Computed values

HgGaCl4 [P-1], -1.2% uniaxial strain along [100] | DFT (LDA) | average volume per atom 23.6 Å³ per atom
1T-zirconium ditelluride, +0.8% uniaxial strain along [1-100] | rev-vdW-DF2 | density of electronic states g(E) within roughly 0.2 eV on either side of the Fermi level 0.331 states/eV per atom | avg. Fermi velocity v_F 4.636 10⁵ m/s | strain-induced change in total energy 0.329 meV atom⁻¹ | axial stress under uniaxial loading (tensile positive) 0.516 GPa
In4AlP4Sb [Imm2], +3% biaxial strain in the (001) plane | DFT (r2SCAN) (remark: doubtful) | optical constant k at λ = 589 nm 0.490
Pb3SnS2Se2 [Pmm2] | hybrid DFT (HSE06) | average volume per atom 27.6 Å³ per atom
delafossite AgAlO2 [R-3m], -2.4% uniaxial strain along [1-100] | SOGGA11 | average volume per atom 11.0 Å³ per atom [experiment: unstrained AgAlO2 (P63/mmc): volume 11.09 Å³/atom (diffraction)]
CdHg2Zn2Te5 [R3m] | SevenNet-l3i5 (machine-learned potential) | bulk modulus B_0 36 GPa
ZnY2SiN4 [I-42m] | hybrid DFT (HSE06) | conduction-band effective mass 0.28 m_e
HfMnRhNi [F-43m] | DFT (PBEsol) | net magnetization 1.04 μB/atom
Mo5Ni2 [C2/m], at 6 GPa | DFT (r2SCAN) | length of lattice vector a 12.32 Å | unit-cell parameter b 2.585 Å | c-axis length 6.682 Å | crystallographic density D_x 10.13 g/cm3 | mean nearest-neighbour distance 2.571 Å | shortest Mo–neighbor distance in the first coordination shell 2.568 Å
EuAgAl3 [I4mm] | PET-OMat-S (machine-learned potential) | elastic constant C44 41.92 GPa | Poisson's ratio from the Hill-averaged bulk and shear moduli 0.275 | polycrystalline longitudinal sound velocity 4.459 km/s | polycrystalline transverse sound velocity 2.486 km/s | elastic-constant Debye temperature T_D 297.8 K
Cs2Rb2HgSb2 [R-3m], +2% biaxial strain in the (0001) plane | hybrid DFT (HSE06) | average volume per atom 55.3 Å³ per atom
Ga2S2Te [R-3m], -3% biaxial strain in the (0001) plane, other dimensions held | HSE06+D3(BJ) | calculated bandgap 0.00 eV
HfPdAgAl [P-42m] | hybrid DFT (HSE06) | calculated bandgap 0.00 eV
PuNi5 [P6/mmm] | DFT (r2SCAN) (remark: doubtful: the run may have ended in a false, metastable or unconverged electronic or spin state) | net magnetization 1.06 μB/atom
Ti3Co2Si3 [Cmcm], +2.4% uniaxial strain along [010] | DFT (r2SCAN) | density of electronic states g(E) within roughly 0.4 eV on either side of the Fermi level 0.734 states/eV per atom | strain-induced change in total energy 4.695 meV atom⁻¹ | axial stress under uniaxial loading (tensile positive) 4.907 GPa
MgHfNbC [P2/m] | hybrid DFT (HSE06) | elastic-constant Debye temperature T_D 371.1 K
Li2MnCl4 [I-42m], +2.4% biaxial strain in the (001) plane | WC | calculated bandgap 2.76 eV
KZnCoH6 [P312] | optB86b-vdW | calculated bandgap 1.70 eV
PdAuSn [F-43m] | SevenNet-0 (machine-learned potential) (remark: without LO-TO splitting) | highest Γ-point phonon frequency 140 cm⁻¹
Mn4Co3Ni [P4/mmm] | DFT (LDA) | formation enthalpy 0.14 eV/atom
Zn5Ir6Al [Immm] | PET-OMat-S (machine-learned potential) (remark: without LO-TO splitting) | highest Γ-point phonon frequency 315 cm⁻¹
MnCo2Ni5 [Cmmm] | MEAM (force field) (remark: without LO-TO splitting) | highest Γ-point phonon frequency 308 cm⁻¹
rocksalt tantalum monocarbide, -2.4% biaxial strain in the (111) plane | DFT (r2SCAN) | length of lattice vector a 4.416 Å | crystallographic density D_x 14.90 g/cm3 | mean nearest-neighbour distance 2.208 Å | shortest Ta–neighbor distance in the first coordination shell 2.208 Å | longest Ta–X distance (X = first-shell neighbor) 2.208 Å | ε_⊥ (normal to the (111) plane) 1.682 % [experiment: unstrained TaC (cubic, Fm-3m): a = 4.469 Å (reaction layer in SiC/Ta/SiC diffusion-bonded joint, X-ray diffraction); unstrained TaC (face-centred cubic, Fm-3m): density 14.3 g/cm³]
TiW2NiSi4 [Pm] | PET-OMat-S (machine-learned potential) (remark: doubtful: it relaxed to a cell whose proportions differ from the given one's by over 8%; without LO-TO splitting) | highest Γ-point phonon frequency 424 cm⁻¹